Calculated properties

When TaCrC (P3m1) ((11-20) in-plane biaxial strain of -0.75%) is calculated with PET-OMat-S (machine-learned potential), the V/N is 11.8 Å3/atom.

When Al3NP2 (Imm2) (at 5 GPa) is calculated with HSE06, the V/N is 15.8 Å3/atom.

We ran PBEsol on Al2In2PAsSb2 (Fmm2) (-2% uniaxial strain along [100]) and found that its V/N is 27.4 Å3/atom.

We ran HSE06 on Cu2Co2PtNi (P4/mmm) (+1% biaxial strain in the (001) plane) (remark: doubtful) and found that its V/N is 13.0 Å3/atom.

We ran PBEsol on Cs2PbZn2S4 (C2/m) and found that its V/N is 26.7 Å3/atom.

We ran PBEsol on CSi3 (P-6m2) and found that its V/N is 14.5 Å3/atom.

In the lab, Ba4Sb2O (I4/mmm) shows a volume of 33.55 Å³/atom (diffraction). When Ba4Sb2O (I4mm) is calculated with SG4, the V/N is 35.1 Å3/atom.

When Sc2BiO2 (I4/mmm) is calculated with r²SCAN, the V/N is 17.1 Å3/atom.

We ran MACE-MPA-0 (machine-learned potential) on NaBaScWO6 (F-43m) and found that its V/N is 13.6 Å3/atom.

When Sn2PbGeSe8 (P2/m) is calculated with rVV10, the V/N is 25.8 Å3/atom.

We ran r²SCAN on CdTlAs3O6 (R3) and found that its V/N is 19.7 Å3/atom.

We ran HSE06 on Sn3SeTe2 (C2/m) and found that its V/N is 30.3 Å3/atom.

We ran HSE06 on ordered Mg0.5Hg0.5Se0.75Te0.25 (P3m1) and found that its V/N is 29.6 Å3/atom.

When Ba2N2Br (C2/c) (-2.4% uniaxial strain parallel to [100]) is calculated with HSE06, the V/N is 24.9 Å3/atom.

When ScInAlGaN4 (Cm) is calculated with vdW-DF2, the V/N is 11.5 Å3/atom.

Experiment gives MgV2O6 (C2/m) a volume of 11.28 Å³/atom (diffraction). We ran r²SCAN on MgV2O6 (C2/m) and found that its V/N is 13.0 Å3/atom.